Calculated properties

formula & space group & case & theory & result & lab value \\
\hline
rhombohedral graphite (C) & R-3m & -1.5% uniaxial strain along [11-20] & rev-vdW-DF2 & volume per atom 8.6 Å3/atom & unstrained C (R-3m): volume = 8.74 Å³/atom (diffraction) \\
magnesium orthostannate (Mg2SnO4) & C2/m & [100] axis strained uniaxially by -0.75% & DFT (PBEsol) & elastic strain energy 0.382 meV/atom; tension-positive uniaxial stress -1.216 GPa & - \\
C4HClN2S2 & P2_1/c & 1.5 GPa & PET-OMat-S+D3(BJ) (machine-learned potential) & volume per atom 14.5 Å3/atom & C4HClN2S2 (P21/c) at ambient pressure: volume = 16.40 Å³/atom (100 K, diffraction) \\
GeWS2Se2 & P-3m1 & - & RPA@r2SCAN & enthalpy of formation -0.35 eV/atom & - \\
LaOsAl4 & Pmma & (010) biaxial strain, ε = -1.2% & hybrid DFT (HSE06) & theoretical energy band gap 0.00 eV & - \\
Y4Zn4AlPb & P4/m & -2.4% biaxial strain in the (100) plane, other dimensions held & DFT (r2SCAN) & mean nearest-neighbour (NN) spacing 2.717 Å; minimum distance from Zn to its nearest neighbors 2.456 Å; distance from Zn to its farthest first-shell neighbor 3.121 Å & - \\
Sc2TeS & R3m & +2% biaxial strain in (10-10), no Poisson relaxation & DFT (r2SCAN) & mean nearest-neighbour (NN) spacing 2.701 Å; minimum distance from Te to its nearest neighbors 2.978 Å; distance from Te to its farthest first-shell neighbor 3.031 Å & - \\
Al2SeSCl2 & Pm & [010] axis strained uniaxially by -1.2% & PET-OMAD-S+D3(BJ) (machine-learned potential) & volume per atom 23.1 Å3/atom & - \\